Calculated properties

1. Be₂Zn₅S₇ (R3m), ε_biax = +3% in the (0001) plane: HSE average volume per atom 19 Å³ per atom
2. chalcopyrite copper aluminum telluride: GGA-PBEsol average volume per atom 27 Å³ per atom
3. Re3Si (Fm-3m): r²SCAN average volume per atom 14 Å³ per atom
4. Cs₂N₃I (P4/mbm): GGA-PBEsol average volume per atom 29 Å³ per atom
5. CaPb₂ (R3̄m): PBEsol+D3 average volume per atom 32 Å³ per atom
6. NbSn₃S₃Se₅ (P3m1), under an applied pressure of 1 GPa: rev-vdW-DF2 average volume per atom 23 Å³ per atom
7. InAlSb₂ (R3m), ε_biax = -1% in the (0001) plane: PET-OMAD-S (machine-learned potential) average volume per atom 31 Å³ per atom
8. Ti2W2Co2NiPt (Cmmm), +0.5% biaxial strain in the (001) plane: SevenNet-0 (machine-learned potential) average volume per atom 14 Å³ per atom
9. FePdNi (P6̄m2): MACE-MPA-0 (machine-learned potential) average volume per atom 13 Å³ per atom
10. 18R-tin(IV) selenide: r2SCAN+D3(BJ) average volume per atom 26 Å³ per atom [experimental value: SnSe2 (P-3m1): volume 25.73 Å³/atom (diffraction)]
11. Sr₃LaTa₂Fe₂O₁₂ (P1), ISPIN = 1: r²SCAN average volume per atom 12 Å³ per atom
12. D022 niobium trialuminide: r²SCAN average volume per atom 16 Å³ per atom